How well do first-principles methods describe Cs2TiF6 (P-3m1)?

Lattice constant a. Measurements give 6.213 Å (295 K, diffraction) and 6.15 Å (hexagonal, X-ray diffraction). Calculations give 6.304 Å with PBE, 6.15 Å with PBEsol, 6.019 Å with LDA and 6.206 Å with r2SCAN.

Density. Measurements give 4.1 g/cm³. Calculations give 3.95 g/cm³ with PBE, 4.35 g/cm³ with HSEsol, 4.44 g/cm³ with r2SCAN+rVV10, 4.28 g/cm³ with r2SCAN, 4.08 g/cm³ with HSE06, 4.761 g/cm³ with LDA and 4.339 g/cm³ with PBEsol.

Lattice constant c. Experiment gives 4.96 Å (hexagonal, X-ray diffraction) and 5.004 Å (295 K, diffraction). Calculations give 5.192 Å with PBE, 4.996 Å with PBEsol, 4.954 Å with r2SCAN and 4.753 Å with LDA.

Volume. Experiment gives 18.59 Å³/atom (295 K, diffraction). Calculations give 18.12 Å³/atom with HSEsol, 18.45 Å³/atom with r2SCAN, 16.72 Å³/atom with LDA, 21.09 Å³/atom with revPBE0+SOC, 17.98 Å³/atom with WC, 20.12 Å³/atom with MACE-MPA-0 (machine-learned potential), 19.86 Å³/atom with PBE, 18.12 Å³/atom with PBEsol, 19.68 Å³/atom with SevenNet-0 (machine-learned potential), 17.75 Å³/atom with r2SCAN+rVV10, 18.45 Å³/atom with r2SCAN+SOC, 19.74 Å³/atom with PET-OMat-S (machine-learned potential), 19.35 Å³/atom with HSE06 and 18.24 Å³/atom with PET-MAD-S 1.6 (machine-learned potential).